GGA-PBEsol run on CaY2C6 (C2/m) finished: cell volume per atom = 13.8 Å3/atom
GGA-PBEsol run on BaIn3Sn (I4mm) finished: cell volume per atom = 30.2 Å3/atom
r²SCAN run on zavaritskite (BiOF) (P4/nmm) finished: electronic contribution to the dielectric constant = 4.58
r2SCAN+rVV10 run on Tl2BiClF4 (P4/mmm) finished: formation energy = -2.11 eV atom⁻¹
r²SCAN run on KNaNb2O6 (Cm) finished: cell volume per atom = 12.7 Å3/atom
HSE run on Li10AuN3 (P-6m2) finished: calculated min. direct gap = 0.92 eV
r²SCAN run on NiLi2H5 (P4/mmm, #123) finished: cell volume per atom = 8.0 Å3/atom
r²SCAN run on Ir4Ni2Lu3B3 (C2, #5) finished: formation energy = -0.74 eV atom⁻¹
r²SCAN run on Sn2BiTe2 (R-3m, #166) finished: mass density = 7.34 g/cm^3, ΔE vs. competing phases = 191 meV atom⁻¹, atomization energy per atom = 2.69 eV atom⁻¹, density of states at the Fermi level = 0.63 per eV per atom
r²SCAN run on Pb2O3 (R3c, #161) finished: mass density = 10.01 g/cm^3, atomization energy per atom = 3.89 eV atom⁻¹; vs experimental value: Pb2O3 (monoclinic, P21/c): density 10.05 g/cm³
r²SCAN run on Zn2Be2CaP3 (R-3m, #166) finished: magnetization M = 0.00 Bohr magnetons per atom
r²SCAN run on Pd2SrH3 (I4/mmm, #139) finished: cell volume per atom = 11.9 Å3/atom
r2SCAN+D4 run on MoO3·H2O (Ama2, #40) finished: magnetization M = 0.00 Bohr magnetons per atom
HSE06+D3 run on Mg2PoI2 (R-3m, #166) finished: calculated Eg = 1.73 eV
r2SCAN+rVV10 run on TlS (R-3m) finished: magnetization M = 0.00 Bohr magnetons per atom
HSE run on 2H-CdI2 (P-3m1) finished: calculated Eg = 3.31 eV; vs experimental value: band gap 3.48 eV (an indirect gap, at 77 K, by optical absorption, on a single crystal)